With PET-OMat-S+D3(BJ) (machine-learned potential), we obtain for the Seᵢ⁰ defect in tetradymite-type Sb₂SeTe₂ in R3̄m, No. 166 (35-atom supercell at +2% equibiaxial strain parallel to (0001), pure elements as reservoirs) a defect formation energy of 1.68 eV.
Calculations on fcc elemental ruthenium with PET-OMat-S (machine-learned potential) yield a volume of 13.8 Å^3/atom. In experiments on Ru (P63/mmc), the volume is 13.55 Å³/atom (diffraction).
Calculations on AlNbN₂ (112̄0) in R3̄m, No. 166 (7.2-Å-thick slab) with DFT (PBE) yield an electronic DOS in a window of about ±0.2 eV centered on the Fermi energy of 0.327 states/eV per atom.
Calculations on LiBC5 in Amm2 with PET-MAD-S 1.6 (machine-learned potential) yield a formation energy from the elements of -0.22 eV per atom.